compound  symmetry  case  method  remark  result  measured
TiHf₃S₈  -  sheet, in-plane strain: -2%, biaxial  HSE06+D3(BJ)  -  VBM depth below vacuum 6.53 eV  -
galena (lead monosulfide)  #225  -  PBEsol  -  Tm 1327 K  melting point = 1120 °C
tetragonal HfGeO₄ (hafnium germanate)  #88  +3% equibiaxial strain in (001), other strain components zero  PBEsol  doubtful  electron band mass 0.41 m_0  -
orthorhombic TaBiF₈  #65  at a pressure of 1.5 GPa  LDA  -  electron band mass 1.07 m_0  -
monoclinic MnMgOS  #8  -  PBE  -  net magnetic moment μ 0.00 μB per atom  -
tetragonal Na₅In₃O₄  #139  -  MACE-MPA-0 (machine-learned potential)  -  Hill shear modulus 29.78 GPa; E_VRH 71.62 GPa; Poisson's ratio from the Hill-averaged bulk and shear moduli 0.202; isotropic aggregate VP 4.375 km/s; aggregate shear-wave velocity VS 2.672 km/s; Debye temperature ΘD from the average sound velocity 339.3 K  -
tetragonal HfZrPb₂O₆  #123  -  SevenNet-l3i5 (machine-learned potential)  -  formation energy per atom -2.46 eV atom⁻¹  -
tetragonal WP (tungsten monophosphide)  #109  -  r2SCAN  -  density of electronic states g(E) within roughly 0.2 eV on either side of the Fermi level 0.495 states/eV per atom; mean magnitude of the group velocity on the Fermi surface 5.042 10⁵ m/s  -
trigonal Zn₇MgS₆Se₂  #156  +3% equibiaxial strain in (0001), other strain components zero  PET-OMat-S (machine-learned potential)  -  energy relative to the unstrained structure 16.94 meV atom⁻¹; mean in-plane stress (negative in compression) 3.962 GPa  -
anatase titanium(IV) oxide  -  (100) biaxial strain, ε = +1.6%  LDA+U  -  directional harmonic mean hole mass ⟨1/mh*⟩⁻¹ 1.490 m_0  unstrained TiO2 (anatase, I41/amd): hole mass = 0.8 m_e
orthorhombic barium metatitanate  -  (010) biaxial strain, ε = -1%  PBEsol  -  lattice parameter a 3.922 Å; b-axis lattice constant 5.709 Å; unit cell dimension c 5.647 Å; density 6.124 g/cm^3; mean nearest-neighbour (NN) spacing 2.067 Å; shortest bond length from O to its first coordination sphere 1.875 Å  BaTiO3 (Amm2): a = 3.983, b = 5.675, c = 5.692 Å (neutron diffraction, on the paper's own axes); unstrained BaTiO3 (tetragonal, P4mm): density = 6.01 g/cm³ (single crystal)
Zr4In2CN  P-3m1  -  PET-OMat-S (machine-learned potential)  -  formation energy per atom -0.93 eV atom⁻¹  -
cubic TiHf₃N₄  #221  +2.4% strain along the [111] axis, no transverse cell relaxation  WC  -  density of electronic states g(E) within roughly 0.2 eV on either side of the Fermi level 0.370 states/eV per atom  -
beta-Ge3N4  P63/m  -  PET-OMAD-S (machine-learned potential)  -  volume per atom 12.4 Å³/atom  -
AlB2-type MgB2  P6/mmm  at 3 GPa  PBE  -  density of electronic states g(E) within roughly 0.2 eV on either side of the Fermi level 0.232 states/eV per atom; mean magnitude of the group velocity on the Fermi surface 8.394 10⁵ m/s; polarization-averaged intraband plasma energy 7.125 eV; intraband plasma energy for polarisation parallel to the basal plane 7.226 eV; Drude plasma frequency for light polarized along c 6.918 eV; orientationally averaged ρλ figure of merit 8.918 10⁻¹⁶ Ω m²  MgB2 (P6/mmm): plasma energy = 6.3 eV (roughly, along c, from the spectral weight below 1.7 eV, at room temperature, by ellipsometry and reflectivity, on a single crystal); MgB2 (P6/mmm) at ambient pressure: plasma energy = 6.3 eV (in the basal plane, 295 K, ellipsometry and reflectivity)
Sr2PbTi3O9  P4/mmm  at 4 GPa  PBE  -  electron band mass 0.61 m_0  -
PbCdS2  I4/mcm  -  r2SCAN  -  volume per atom 22.8 Å³/atom  -
monoclinic Al₃YB₂N₆  #8  -  PET-MAD-S 1.6 (machine-learned potential)  -  volume per atom 10.6 Å³/atom  -
tetragonal MnSrSb₂  #119  at a pressure of 8 GPa  r2SCAN+rVV10  -  theoretical bandgap 0.00 eV  -
TaNiSi  F-43m  -  PET-OMat-S (machine-learned potential)  -  formation energy per atom -0.33 eV atom⁻¹  -
monoclinic Bi₂Ca₂O₅  #14  -  MACE-MPA-0 (machine-learned potential)  -  frequency of the lowest Γ-point optical mode (negative values denote imaginary frequencies) -104.3 cm-1  -
rhombohedral BiGa₅  #166  -  PBE  doubtful  density 6.668 g/cm^3  -
Ga4NPAs2  Pmm2  -  PBE+D3(BJ)  -  volume per atom 21.3 Å³/atom  -
Ti2AlN  P63/mmc  -  PBEsol  -  volume per atom 12.9 Å³/atom  -